Calculated properties

Formula & Space group & Case & Theory & Result & measured \\
\hline
ordered AlGeTe₀.₇₅S₀.₂₅ & Pm & in the Ga₄Ge₄Te₃S lattice & PBEsol+D3 & calculated lowest direct bandgap 0.633 eV & - \\
ordered AlSiTe₀.₅Se₀.₅ & P2/m & - & rev-vdW-DF2 & calculated lowest direct bandgap 1.211 eV & - \\
wurtzite-stannite CdCu₂GeS₄ & Pmn2₁ & biaxial ε_∥ = +0.5%, (010) plane & r²SCAN & calculated lowest direct bandgap 0.793 eV & unstrained CdCu2GeS4 (orthorhombic wurtzite-like, Pmn21): band gap 2.05 eV (quoted from earlier experiment) \\
BTe₃O₃F₁₅ & P6₃/m & biaxial ε_∥ = -1.5%, (0001) plane & HSE06+D3 & calculated lowest direct bandgap 6.515 eV; energy relative to the unstrained structure 1.724 meV atom⁻¹; ⟨σ_∥⟩ (tension positive) -0.744 GPa & - \\
ZrAg₂Ba₂Se₄S & Cm & - & r²SCAN & calculated lowest direct bandgap 0.712 eV & - \\
diamond (C) & - & - & HSE06@PBE & calculated lowest direct bandgap 6.927 eV & smallest direct gap 7.3 eV (diamond, Γ25'v to Γ15c) \\
SiH₈ & I-4m2 & at 1 GPa & DD-RSH-CAM & calculated lowest direct bandgap 10.93 eV & - \\
BiRbS₂ & R-3m & - & GGA-PBEsol & calculated lowest direct bandgap 1.682 eV & - \\
C₁₀H₇I₂NO₃S & P-1 & - & r2SCAN+D3(BJ) & calculated lowest direct bandgap 2.734 eV & - \\
WSrBa₂O₆ & C2/m & biaxial ε_∥ = +0.75%, (010) plane & MGGAC & calculated lowest direct bandgap 3.658 eV & - \\
C₄Br₄S₃ & P-1 & at 3 GPa & rVV10 & calculated lowest direct bandgap 1.001 eV & - \\
ordered CdS₀.₄Se₀.₂Te₀.₄ & Cm & - & GGA-PBEsol & calculated lowest direct bandgap 0.403 eV & - \\
ZnSnMg₂O₄ & P2/m & at 16 GPa & GGA-PBEsol & calculated lowest direct bandgap 1.117 eV & - \\
ScN & P4₂/mnm & in the GaN lattice & HSEsol & calculated lowest direct bandgap 2.713 eV; directional harmonic mean hole mass ⟨1/m_h*⟩⁻¹ 1.372 mₑ & unstrained ScN (rock-salt, Fm-3m): smallest direct gap 2.1 eV \\
ZrS₂I₂ & P-1 & biaxial ε_∥ = +0.5%, (001) plane & HSE06+D3 & calculated lowest direct bandgap 2.221 eV; energy relative to the unstrained structure 0.256 meV atom⁻¹; ⟨σ_∥⟩ (tension positive) 0.311 GPa & - \\
RaSiCl₆ & R-3 & - & HSE06 & calculated lowest direct bandgap 4.543 eV; directional harmonic mean hole mass ⟨1/m_h*⟩⁻¹ 8.092 mₑ & - \\
CdHgS2 & R3m & +0.75% biaxial strain in the (10-10) plane & HSE06 & calculated lowest direct bandgap 1.039 eV; energy relative to the unstrained structure 0.734 meV atom⁻¹; ⟨σ_∥⟩ (tension positive) 0.618 GPa & - \\
β-PbO & Pbcm & +1.6% [001] uniaxial strain & GLLB-SC & calculated lowest direct bandgap 4.286 eV & unstrained PbO (P4/nmm): smallest direct gap 2.84 eV (300 K, optical absorption) \\
C₂N₂S₂Se & Pnma & - & evGW0@PBEsol & calculated lowest direct bandgap 4.585 eV & - \\
NbSrNO₂ & I4/mcm & - & revPBE0 & calculated lowest direct bandgap 2.099 eV; energy per atom referenced to the Ima2 structure 79.43 meV atom⁻¹ & band gap 1.8 eV (perovskite, powder, UV-vis diffuse reflectance spectroscopy) \\
ZnCd₂Mg₃Te₆ & P-4m2 & +0.5% [001] uniaxial strain & GGA-PBEsol & calculated lowest direct bandgap 1.449 eV & - \\
C₂₈H₁₈N₆ & P-1 & at 1.5 GPa & HSE06+D3(BJ) & calculated lowest direct bandgap 0.491 eV & - \\
HgCaPH & P6₃mc & - & AK13 & calculated lowest direct bandgap 1.456 eV & - \\
C₁₅H₂₆O₃S & P1 & - & HSE06+D3(BJ) & calculated lowest direct bandgap 5.815 eV; directional harmonic mean hole mass ⟨1/m_h*⟩⁻¹ 4.335 mₑ & - \\